Simulation summary

crystal & symmetry & method & volume [Å³ per atom] & measured \\
\hline
orthorhombic LaCrO3 & - & GGA-PBE & 12 & volume 11.71 Å³/atom (diffraction) \\
Ag2SrGeS4 & Pmn2_1 & r²SCAN & 24 & - \\
monoclinic GeP & - & r²SCAN+rVV10 & 21 & volume 20.75 Å³/atom (90 K, diffraction) \\
ordered Rb0.5Na0.5MnP & P4mm & r²SCAN+rVV10 & 23 & - \\
C2H3O2Br & P21 & r²SCAN+D4 & 14 & - \\
CaGa2 & Imma & r²SCAN & 21 & - \\
SrOs2O7 & I4/mmm & r²SCAN & 12 & - \\
Tl2CuBeCl6 & P21/m & r²SCAN+rVV10 & 25 & - \\